When FeB-type NiY is calculated with MACE-MPA-0 (machine-learned potential), the volume is 20.3 Å³ per atom. In the lab, it shows a volume of 20.34 Å³/atom (diffraction).

When cubic Sb in Fm-3m, cubic is calculated with MACE-MPA-0 (machine-learned potential), the volume is 27.1 Å³ per atom. Experiment gives it a volume of 24.49 Å³/atom (diffraction).

We ran PBE+D3(BJ) on VSnTe4 in P3m1 and found that its volume is 27.5 Å³ per atom.

We ran CHGNet 0.3.0 (machine-learned potential) on CaTiO3 in P4mm and found that its volume is 12.7 Å³ per atom. Measurements on CaTiO3 (Pnma) find a volume of 11.18 Å³/atom (298 K, diffraction).

When Sr2HfMnO6 in P4/mmm (-2.4% biaxial strain in the (001) plane) is calculated with PBEsol (remark: not the ground state), the volume is 12.0 Å³ per atom.

When tetragonal Tc2Al intermetallic in I4/mmm, tetragonal is calculated with r2SCAN, the volume is 13.9 Å³ per atom.

We ran PET-OMAD-S (machine-learned potential) on ReIrCu2As6 in R-3 (at 4 GPa) and found that its volume is 16.4 Å³ per atom.

We ran PBE on tetragonal B2NAs in P-4m2, tetragonal and found that its volume is 9.7 Å³ per atom.

We ran PBEsol on hexagonal TiV intermetallic in P-6m2, hexagonal and found that its volume is 14.9 Å³ per atom.

When orthorhombic VCoSi (vanadium cobalt silicide) in Amm2, orthorhombic (+1.5% (001) biaxial strain) is calculated with PBEsol, the volume is 11.7 Å³ per atom. In the lab, unstrained VCoSi (Pnma) shows a volume of 12.23 Å³/atom (293 K, diffraction).

When tetragonal MgHgSeTe in P4/mmm, tetragonal is calculated with PET-OMat-S (machine-learned potential), the volume is 25.7 Å³ per atom.

When hexagonal Ti3C2Si in P63/mmc, hexagonal (+0.8% (0001) biaxial strain) is calculated with CHGNet 0.3.0 (machine-learned potential), the volume is 12.1 Å³ per atom. In the lab, unstrained Ti3C2Si (P63/mmc) shows a volume of 12.06 Å³/atom (diffraction).